Calculated properties

[DFT (PBE)] ScLaO3 in P3m1: V/N = 14.2 Å³/atom; vs observed: ScLaO3 (Pnma): volume = 13.31 Å³/atom (diffraction)
[DFT (PBEsol)] ordered Hf0.5Ti0.5O2 in C2/m, -1.5% strain applied along the [010] axis: strain energy Es = 2.334 meV atom⁻¹, uniaxial stress (tension positive) = -3.805 GPa
[DFT-LDA] ordered Ba0.5Sr0.5F2 in P4/nmm, -0.5% (001) biaxial strain: V/N = 16.5 Å³/atom
[DFT (PBEsol)] WC-type NbN, +3% strain applied along the [1-100] axis (remark: without LO-TO splitting): maximum zone-center phonon frequency (no LO-TO splitting) = 534 1/cm
[GFN1-xTB (tight binding)] ordered Ga0.75Al0.25As in P3m1, +1.5% (0001) biaxial strain: V/N = 24.0 Å³/atom
[DFT (PBEsol)] zinc-blende SiGe in F-43m, -2.25% biaxial strain in the (001) plane (remark: doubtful): strain energy Es = 10.74 meV atom⁻¹
[SevenNet-0 (machine-learned potential)] ordered Hg0.125Cd0.875S0.75Te0.25 in P3m1: Hill-averaged shear modulus GH = 12.48 GPa, VRH-averaged elastic modulus E = 34.23 GPa, c11 = 60.85 GPa, c12 = 37.17 GPa, c13 = 32.61 GPa, c33 = 72.38 GPa
[DFT (PBE)] BaSbCl in Cc, +1.5% uniaxial strain along [010] (remark: doubtful): unit-cell parameter a = 9.694 Å, unit cell dimension b = 5.376 Å, lattice parameter c = 9.846 Å, average distance from each atom to its closest neighbor = 2.955 Å, min. Ba–1NN distance = 3.274 Å, maximum first-shell bond length around barium = 4.237 Å
[GW (G0W0@PBE)] tetragonal rutile SnO2, +2% (001) biaxial strain: computed smallest valence-to-conduction band gap at the same k-point = 2.272 eV; vs observed: unstrained SnO2 (P42/mnm): band gap = 3.6 eV (300 K, optical)
[rVV10] AlB2N3 in R32: enthalpy of formation = -0.87 eV per atom
[revPBE+D3] B2 CsCl, under biaxial strain of +1% in the (111) plane, other dimensions fixed: computed smallest valence-to-conduction band gap at the same k-point = 5.081 eV; vs observed: unstrained CsCl (Pm-3m): band gap = 8.3 eV
[DFT-LDA] Al2InN3 in C2/m: enthalpy of formation = -1.08 eV per atom
[SevenNet-l3i5 (machine-learned potential)] Co9TiTa2 in P-3m1: lowest Γ-point phonon frequency excluding acoustic modes (imaginary reported as negative) = 69.38 1/cm
[DFT (PBEsol)] AlSc5N6 in C2/m, +1.6% (001) biaxial strain (remark: doubtful: the gap is so narrow that the bands may be crossed or inverted): computed smallest valence-to-conduction band gap at the same k-point = 0.593 eV
[HSE06@PBE] Zr2Se3S in Cm, +1% biaxial strain in the (100) plane (remark: doubtful: the step to a band edge, which was taken from another method's bands, may not hold here): computed smallest valence-to-conduction band gap at the same k-point = 1.008 eV
[PET-MAD-S 1.6 (machine-learned potential)] ordered Ta0.5Nb0.5C in P-6m2: V/N = 13.1 Å³/atom
[AM05] Mn2S3 in R-3c: net magnetic moment μ = 0.00 μ_B/atom
[rSCAN] ordered Hf0.5Zr0.5O2 in Pc, lattice parameters set to HfTiO4 values: average electron effective mass = 0.84 mₑ
[SevenNet-0 (machine-learned potential)] GaY3N4 in R-3m: enthalpy of formation = -1.25 eV per atom
[DFT (PBE)] ordered W0.5Mo0.5Al5 in P312, -2% (10-10) biaxial strain: lattice parameter c = 8.707 Å, density ρ = 5.059 g/cm^3, average distance from each atom to its closest neighbor = 2.712 Å, min. Mo–1NN distance = 2.708 Å, maximum first-shell bond length around molybdenum = 2.878 Å, out-of-plane strain normal to (10-10) = 1.198 %
[DFT (PBE)] AlPbLiP2 in Pmmm: density of states within about 0.2 eV of the Fermi energy = 0.386 states/eV per atom
[PET-OMAD-S+D3(BJ) (machine-learned potential)] Zn5CdSe3Te3 in P3m1: enthalpy of formation = -0.40 eV per atom
[MACE-MPA-0 (machine-learned potential)] ordered Sr0.5Ca0.5TaO3 in I-42m: enthalpy of formation = -2.99 eV per atom
[DFT-LDA] Pt2PdFe in I4/mmm: net magnetic moment μ = 0.93 μ_B/atom